Simulation summary

According to PBEsol, orthorhombic NbSi4Ti(1 1 0) surface (F222) (film thickness 8.3 Å) has a density of electronic states g(E) within roughly 0.2 eV on either side of the Fermi level of 0.474 states/eV per atom. At the LDA (VWN) level, tetragonal Al2CuIr(1 1 0) surface (P4/mmm) (film thickness 12.6 Å) (remark: doubtful) shows a density of electronic states g(E) within roughly 0.2 eV on either side of the Fermi level of 0.360 states/eV per atom. At the PBE level, a neutral Si vacancy (V_Si) (site 8 of 8) in monoclinic GeSi2 (Cm) (supercell size: 36 atoms) shows a mean outward displacement of first-shell atoms from the defect site of -0.086 Å and a max. displacement of host atoms of 0.587 Å. At the PBEsol0 level, tetragonal MoO12W3 (P4) shows a theoretical largest eigenvalue gap in the neighborhood of the Fermi level of 2.124 eV and a theoretical E_gap (HOMO-LUMO) of 2.124 eV. According to PET-OMat-S (machine-learned potential), the (11-20) surface of NiFe (P-6m2) (3.7 Å film) has a surface formation energy of 2.36 J m⁻². According to PBEsol, tetragonal LaSbTe(1 0 0) surface (P4/nmm) (film thickness 4.4 Å) has an ionization energy of 4.92 eV. According to SevenNet-0 (machine-learned potential), a neutral Zn vacancy (V_Zn) (site 2 of 4) in trigonal MgO3Zn2 (P3m1) (36-atom host supercell, chemical potentials taken from the elemental phases) has a formation enthalpy of 5.28 eV. At the SevenNet-0 (machine-learned potential) level, a neutral Fe-on-As antisite defect (Fe_As) in tetragonal AsFe2Li2P (P4mm) (24-atom host supercell, chemical potentials taken from the elemental phases) shows a formation enthalpy of 3.06 eV. At the PBE level, zinc-blende cadmium sulphide(1 1 0) surface (F-43m) (film thickness 18.7 Å) shows a nearest-neighbor distance averaged over all atoms of 2.531 Å, a slab thickness between the outermost nuclei of 17.04 Å and a minimum distance between any two atoms of 2.477 Å. According to r2SCAN+D3(BJ)-ATM, monoclinic Al2GaLi3O6 (C2/m) has an average volume per atom of 8.2 A^3/atom. At the PBEsol level, an As-for-S substitution (As_S) (next to 2 Zr) in orthorhombic calcium zirconium sulfide (Pnma) (on 1 of 24 sublattice sites) (remark: doubtful: the moment doesn't fit the electron count, so bands are partly filled on this k-mesh) shows a total magnetic moment per cell of 0.778 μ_B and a highest spin magnetic moment among all atomic sites of 0.202 μ_B. At the r2SCAN level, a Br-for-S substitution (Br_S) in rock-salt scandium monosulfide (on 1 of 16 sublattice sites) shows a lattice parameter along the a axis of 5.245 Å, a mean dopant–neighbour distance over the 6 closest atoms of 2.835 Å and an atomic volume change ΔΩ/Ω_0 of 1.546 %. Experimentally, ZnTe (F-43m) has a volume of 28.08 Å³/atom (diffraction). According to PET-MAD-S 1.6 (machine-learned potential), zinc telluride has an average volume per atom of 28.5 A^3/atom. According to PBEsol, a neutral Cs vacancy (V_Cs) in cubic perovskite cesium calcium fluoride (Pm-3m) (supercell size: 35 atoms) has a total magnetic moment per cell of 1 μ_B and a highest spin magnetic moment among all atomic sites of 0.050 μ_B. At the MACE-MPA-0 (machine-learned potential) level, monoclinic Cd2S3Se2TeZn4 (Cm) shows a modulus of rigidity (Hill average) of 19.70 GPa, a Hill Young's modulus E_H of 52.20 GPa, a highest Γ-point phonon frequency of the simulation cell of 284.9 cm^-1, an energy relative to the composition-weighted average of Cd2Zn4S3Te3 and Cd2Zn4S3Se3 in their Cm forms of 17.58 meV atom⁻¹, a ν_H of 0.325 and an aggregate compressional wave velocity V_P of 3.956 km/s. According to GW (G0W0@PBE), monoclinic AlAsGaIn2P3 (Cm) has a theoretical electronic band gap of 1.39 eV. At the PBEsol level, a P-for-O substitution (P_O) (4-fold site) in M'-type yttrium tantalate (x_P = 12.5%) shows a lattice parameter along the a axis of 5.119 Å, a unit-cell parameter b of 5.897 Å, a lattice constant c of 5.867 Å, a mean distance between the dopant and the closest atom of 2.499 Å and an atomic volume change ΔΩ/Ω_0 of 18.01 %. According to PBEsol, a N-for-O substitution (N_O) in cuprite copper(I) oxide (x_N = 25%) has a lattice parameter along the a axis of 4.210 Å, a mean dopant–neighbour distance over the 4 closest atoms of 1.798 Å and an atomic volume change ΔΩ/Ω_0 of -0.875 %. At the PBEsol level, tetragonal CoCuNiRu(1 0 0) surface (I-4m2) (film thickness 7.1 Å) shows a nearest-neighbor distance averaged over all atoms of 2.413 Å, a slab thickness between the outermost nuclei of 5.543 Å and a minimum distance between any two atoms of 2.369 Å. At the MACE-MPA-0 (machine-learned potential) level, trigonal Ag5Co4Sn3 (P3m1) shows an average volume per atom of 16.5 A^3/atom. At the HSE06@PBE level, the (110) surface of SnPb2S3 (I4/mmm) (6.0 Å film) shows an ionization energy of 4.74 eV. Measurements on MgGeO3 (phase not stated) find a formation enthalpy of -1208.3 kJ/mol (298 K). According to PBE, ilmenite-type MgGeO3 (R-3) has a formation enthalpy of -2.11 eV atom⁻¹. At the PBE level, rock-salt YP (Fm-3m) shows a bulk modulus B_0 of 86 GPa. According to PBEsol, a F-for-H substitution (F_H) (next to 2 Ga, 2 H and 1 Zr) in monoclinic GaH3Zr (C2/c) (on 1 of 18 sublattice sites) has a lattice parameter along the a axis of 3.498 Å, a lattice constant c of 5.607 Å, a mean dopant–neighbour distance over the 5 closest atoms of 2.187 Å and an atomic volume change ΔΩ/Ω_0 of 3.153 %.